First-principles data

GeV2O7 in C2/c was studied in r2SCAN+rVV10, where its volume equals 9.7 Å³/atom.
Within r2SCAN, Li$_{5}$N in No. 166 is found to have a volume of 16.2 Å³/atom.
Within r2SCAN, Ti$_{4}$N in No. 65 is found to have a volume of 14.6 Å³/atom.
Cr2TiN2 in C2/m (no spin) was studied in r2SCAN, where its volume equals 9.6 Å³/atom.
Within r2SCAN+U, SrY2NiO5 in Pnma is found to have a volume of 13.5 Å³/atom.
Within r2SCAN, CaNF in No. 10 is found to have a volume of 15.2 Å³/atom.
Within r2SCAN, HfTaBC in Cmcm is found to have a volume of 12.0 Å³/atom.
LaPd$_{2}$VO$_{6}$ in No. 2 was studied in r2SCAN, where its volume equals 14.3 Å³/atom.
Cu2MgCdO4 in C2/m was studied in r2SCAN, where its volume equals 10.8 Å³/atom.
InZr$_{3}$N$_{5}$ in No. 2 was studied in r2SCAN, where its volume equals 13.7 Å³/atom.
C14 TaFe$_{2}$ was studied in PBEsol, where its volume equals 12.3 Å³/atom.
Ni$_{3}$TiTe$_{5}$ in No. 11 was studied in r2SCAN+rVV10, where its volume equals 23.3 Å³/atom.
Within r2SCAN, Lu2O3 in Ia-3 (no spin) is found to have a volume of 13.9 Å³/atom. In the lab, Lu2O3 (Ia-3) shows a volume of 14.04 Å³/atom (diffraction).
CsMgAlF$_{6}$ in No. 74 was studied in r2SCAN, where its volume equals 14.1 Å³/atom.
Within r2SCAN, ScCo$_{2}$In in No. 225 is found to have a volume of 15.4 Å³/atom.
Fe$_{9}$Si in No. 123 was studied in r2SCAN, where its volume equals 11.6 Å³/atom.